TiSiO<sub>4</sub> (titanium orthosilicate) (space group C2, monoclinic) was studied in rigid-ion Morse (force field) (remark: without LO-TO splitting), where its maximum zone-center phonon frequency (no LO-TO splitting) equals 1066 cm^-1. rock salt cadmium sulfide (space group Fm-3m, cubic) was studied in PBE, where its theoretical energy band gap equals 0.25 eV. In the lab, CdS (P63mc) shows a band gap of 2.42 eV.